Simulation summary

## SnPt₃Se₈ [#12]
rev-vdW-DF2 results
cell volume per atom: 22.5 Å^3/atom

## RbNa₂P [#59]
AM05 results
calculated minimum direct band gap: 0.254 eV

## NaSrSeCl [R3m]
MS2 results
remark: doubtful
directional harmonic mean hole mass ⟨1/mh*⟩⁻¹: 1.161 mₑ

## Sr₆SnPbNF [#216]
r2SCAN results
remark: doubtful: the gap is so narrow that the bands may be inverted
electron effective mass m*: 0.05 mₑ

## ceria (CeO2) [Fm-3m], +3% shear strain between [001] and [110]
HSE06 results
calculated bandgap energy: 3.50 eV
experiment: unstrained CeO2 (fluorite, Fm-3m): band gap 3.2 eV (single crystal, UV-visible absorption)

## Zn3V2O8 [Cmce]
PET-OMAD-S (machine-learned potential) results
cell volume per atom: 11.1 Å^3/atom

## Fr₄Au₄Se₃S [#44], under 1.5 GPa pressure
r2SCAN+SOC results
calculated bandgap energy: 1.88 eV

## Sn₂Si₃C₄Ge [#160], under 6 GPa pressure
optB88-vdW results
cell volume per atom: 14.3 Å^3/atom